Calculated properties

crystal & space group & system & functional & remark & result & experimental value \\
\hline
trigonal Ta5PbC3Ge3 & P3m1, No. 156 & - & r²SCAN & - & cell volume per atom 18.3 Å3/atom & - \\
MnAu5 & Cmmm & - & r²SCAN & - & calculated energy gap 0.00 eV & - \\
cubic TaRb3Te4 & I-43m, No. 217 & +3.6% biaxial strain in the (001) plane, other dimensions held & MS1 & - & hole conductivity effective mass (directional harmonic mean) 1.038 m0; total energy per atom referenced to zero strain 8.722 meV per atom; mean in-plane normal stress in the tension-positive convention 0.814 GPa & - \\
Ca2Ir4LiSi3 & P-4m2 & - & PBEsol & - & wavenumber of the lowest-lying optical phonon at the Brillouin zone centre (negative if imaginary) 62.19 1/cm & - \\
orthorhombic NiCoB2 & Pmc21, No. 26 & - & RPA@r2SCAN & doubtful: it includes the strain energy of another functional's geometry & formation enthalpy -0.19 eV atom⁻¹ & - \\
orthorhombic Zn4Sn4Te3Se5 & Cmm2, No. 35 & Cmm2 order with 58% unlike pairs & rev-vdW-DF2 & - & DOS within ~0.4 eV of E_F 0.137 states/eV per atom & - \\
rhombohedral perovskite NiLaO3 & - & - & SevenNet-0 (machine-learned potential) & - & cell volume per atom 11.7 Å3/atom & volume 11.30 Å³/atom (diffraction) \\
tetragonal PdZr2Si2 & P4/mbm, No. 127 & - & PBEsol & - & energy relative to the C2/m phase 19.91 meV per atom & - \\
hexagonal AsF3 (arsenic trifluoride) & P63/mmc, No. 194 & - & LDA & - & cell volume per atom 10.0 Å3/atom & - \\
monoclinic Al2Ga4AsSb5 & C2, No. 5 & +0.5% biaxial strain in the (001) plane & HSE06 & - & calculated energy gap 1.07 eV & - \\
tetragonal Bi2Sr4O & I4mm, No. 107 & - & PBEsol & - & c33 51.88 GPa; c44 22.01 GPa; isotropic Poisson ratio (VRH) 0.230; speed of sound (longitudinal, polycrystalline) 3.447 km s⁻¹; v_t (polycrystal) 2.042 km s⁻¹; θ_D from elastic constants 214.7 K & - \\
monoclinic BiCd2Ag3O6 & C2/m, No. 12 & - & r²SCAN & - & formation enthalpy -0.81 eV atom⁻¹ & - \\
trigonal W2Mo2S5Te3 & P3m1, No. 156 & - & rSCAN & doubtful: it includes the strain energy of another functional's geometry & formation enthalpy -0.61 eV atom⁻¹ & - \\
orthorhombic Pt2Ag6Mn & Immm, No. 71 & spins alternating (110) planes & r²SCAN & doubtful: it includes the strain energy of another functional's geometry & ΔE vs. FM start 51.72 meV per Mn atom & - \\
cubic Co7Zr4Ge6 & Im-3m, No. 229 & - & LDA & doubtful: it includes the strain energy of another functional's geometry & formation enthalpy -0.72 eV atom⁻¹ & - \\
cubic SnCo4U & F-43m, No. 216 & +1.5% uniaxial strain along [111], other dimensions held & HSE06 & - & DOS within ~0.2 eV of E_F 0.537 states/eV per atom; total energy per atom referenced to zero strain 2.979 meV per atom; uniaxial normal stress (compression negative) 4.669 GPa & - \\
Sr2Au2InGa5 & C2 & - & r²SCAN & - & K_0 67 GPa & - \\
yttrium ruthenate pyrochlore & - & -1.5% uniaxial strain along [001], other dimensions held & r²SCAN & - & DOS within ~0.4 eV of E_F 0.240 states/eV per atom; spin polarisation near the Fermi level -93.80 %; maximum local spin moment 1.600 Bohr magnetons; total energy per atom referenced to zero strain 3.175 meV per atom; uniaxial normal stress (compression negative) -5.196 GPa & unstrained Y2Ru2O7 (cubic pyrochlore, Fd-3m): ordered moment 1.36 μB (for Ru, neutron powder diffraction) \\
tetragonal GaCu2AuS4 & I-42m, No. 121 & +2% biaxial strain in the (001) plane, other dimensions held & PET-OMat-S (machine-learned potential) & - & total energy per atom referenced to zero strain 7.626 meV per atom; mean in-plane normal stress in the tension-positive convention 2.987 GPa & - \\
RbCu4Bi3 & P4/mmm & - & SevenNet-l3i5 (machine-learned potential) & - & modulus of rigidity (Hill average) 10.24 GPa; Hill-averaged Young's modulus 27.58 GPa; c11 36.12 GPa; c12 28.45 GPa; c13 23.85 GPa; c33 46.13 GPa & - \\
monoclinic Cu2Ag3Co2 & C2/m, No. 12 & - & PBEsol+DMFT & - & long-time d-shell moment in the paramagnet (maximum over sites) 1.322 Bohr magnetons; largest instantaneous d-shell magnetic moment 1.720 Bohr magnetons; quasiparticle mass renormalization 4.703 & - \\
La9Ir2Sn3 & P-3m1 & - & r²SCAN & - & formation enthalpy -0.65 eV atom⁻¹ & - \\
tetragonal PbRh2Cr & I4/mmm, No. 139 & - & PBEsol & - & calculated energy gap 0.00 eV & - \\
monoclinic SnSb2O6 & C2/c, No. 15 & - & r²SCAN & - & cell volume per atom 12.8 Å3/atom & - \\